DFT results

According to r²SCAN, CaPtSn intermetallic in Pnma has a minimum plasma energy ħω_p over all directions of 3.09 eV, a max. eigenvalue of the ω_p tensor of 4.36 eV, an RMS Fermi velocity v_F,rms of 5.95 10⁵ m/s, a ρ_0λ of 20.9 10⁻¹⁶ Ω m², a ρλ along the best axis of 16.8 10⁻¹⁶ Ω m² and a highest ρλ among the transport axes of 32.7 10⁻¹⁶ Ω m².
At the r2SCAN+rVV10 level, TiLi3S3I in Pm shows a calculated direct band gap of 0.77 eV.
At the r²SCAN level, RbCo2As2 in I4/mmm shows a D_calc of 5.81 g/cc, a decomposition energy (negative if stable) of -50 meV/atom, an atomisation energy per atom of 3.55 eV/atom and a density of states at the Fermi level of 0.36 per eV per atom.
According to r2SCAN+rVV10, hexagonal RuScSi has a max. eigenvalue of the ω_p tensor of 3.99 eV and a difference between the maximum and minimum plasma frequencies of 2.97 eV.
According to r²SCAN, CaNa2GeO4 in P2_13 has an electronic dielectric constant of 2.83, a lowest optical phonon frequency of -94 cm-1 and a highest phonon frequency at Γ with the non-analytical term correction of 867 cm-1.
At the HSE06 level, NaAsTe2 in R-3m shows a calculated electronic band gap of 1.25 eV.
According to PBEsol, lithium magnesium silicide (LiMgSi) in F-43m has a 300 K nanowire resistivity for a square cross section 8 nm on a side of 29.3 μΩ-cm.
According to r²SCAN, YPdZn in Pnma has a D_calc of 7.44 g/cc, a decomposition energy (negative if stable) of -40 meV/atom, an atomisation energy per atom of 4.00 eV/atom and a density of states at the Fermi level of 0.47 per eV per atom.
According to r2SCAN+rVV10, harmonic, cesium cerium bromide (Cs2CeBr6) in Fm-3m (element: Cs) has a one-dimensional root-mean-square displacement of cesium at 298 K from dispersion-corrected r2SCAN of 0.188 angstrom.
At the an optimally tuned hybrid with spin-orbit coupling level, Sb2SiO5 in C2/c shows a calculated electronic band gap of 5.43 eV.
According to r²SCAN, NbNaI2Cl6 in P-1 (gap: HSE06, wavelength: 620, thickness: 500) has a calculated Kane energy at the minimum direct band gap of 0.09 eV.
At the r²SCAN level, scandium actinium oxide (ScAc3O6) in R3 shows a magnetic moment of 0.00 Bohr magnetons per atom.
According to rev-vdW-DF2, IBr3Cl2 in C2/c has a magnetic moment of 0.00 Bohr magnetons per atom.
At the r²SCAN level, Hg4B6O13 in I-43m shows a calculated direct band gap of 1.73 eV.
According to r²SCAN, magnesium indium antimonide (Mg3InSb3) in P6_3mc has a D_calc of 4.50 g/cc, an atomisation energy per atom of 2.51 eV/atom and a density of states at the Fermi level of 0.144 per eV per atom.
According to PBEsol with the coupling to phonons, Ac2PdTl4In4 in P4/mmm has a Sommerfeld constant γ of 16.40 mJ/(mol K²).
According to r²SCAN, Ba2Hg2InSn in P-6m2 has a D_calc of 7.39 g/cc, a decomposition energy (negative if stable) of 40 meV/atom, an atomisation energy per atom of 2.40 eV/atom and a density of states at the Fermi level of 0.37 per eV per atom.
At the rev-vdW-DF2 level, CClOF3 in Cm shows a cell volume per atom of 18.6 Å3/atom.
At the HSE06 level, LiBH3 in C2/c shows a calculated electronic band gap of 6.00 eV.
According to r²SCAN, Ti2VFe4Al intermetallic in P4/mmm has a ΔH_f of -0.24 eV/atom.
At the r²SCAN level, Ba2Cd2P in R-3m shows a D_calc of 5.26 g/cc, a decomposition energy (negative if stable) of 40 meV/atom, an atomisation energy per atom of 2.65 eV/atom and a density of states at the Fermi level of 0.48 per eV per atom.
According to r²SCAN, sodium bismuth hydride (Na4BiH) in Cmc2_1 has a calculated electronic band gap of 1.14 eV.
According to phonons alone in PBEsol, at 300 K, copper sulfide (CuS) in Amm2 has an electron mean free path at room temperature of 7.3 nm.
At the G0W0 from r2SCAN (with r2SCAN's spin-orbit coupling added) level, Ba3TeO6 in R-3 shows a calculated G0W0+SOC direct band gap of 6.18 eV and a calculated difference between the direct and fundamental band gaps (G0W0+SOC) of 0.31 eV.
According to LDA, CdAlBr4 in P-3 (window: 120 400) has a position of the strongest Raman peak between 120 and 400 cm⁻¹ of 204 cm-1, a Raman efficiency of the most intense line between 120 and 400 cm⁻¹ of 243.4 10⁻⁹ per cm and steradian, a Raman efficiency summed over all non-longitudinal modes between 120 and 400 cm⁻¹ of 343.7 10⁻⁹ per cm and steradian, an integrated intensity of the strongest Raman peak between 120 and 400 cm⁻¹ relative to the whole spectrum of 13 % and a frequency of the highest optical mode at q = 0 neglecting LO–TO splitting of 441 cm-1.
At the phonons alone in PBEsol, at 300 K level, HfTiNi intermetallic in Ima2 shows an electron mean free path at room temperature of 2.3 nm.
According to r2SCAN+rVV10, galenobismutite (Bi2PbS4) has a cell volume per atom of 25.0 Å3/atom. As measured, it has a volume of 25.19 Å³/atom (diffraction).
According to HSE06+D3, KZnAs in Pnma has a ΔH_f of -0.52 eV/atom.
According to r2SCAN+rVV10, cesium lithium aluminum phosphide (Cs2LiAlP2) in Ibam has a D_calc of 3.77 g/cc, a decomposition energy (negative if stable) of -59 meV/atom and an atomisation energy per atom of 3.12 eV/atom.
At the r²SCAN level, cesium gold sulfide (CsAuS2) in P4/mbm shows a cell volume per atom of 29.6 Å3/atom.
According to r2SCAN, from the optical spectrum, LiPdIn2 intermetallic in Fm-3m has a free-carrier plasma frequency ω_p of 7.05 eV.
At the r²SCAN level, silver rhodium sulfide (AgRhS2) in P2_1/m shows a static dielectric constant ε_0 of 12.3.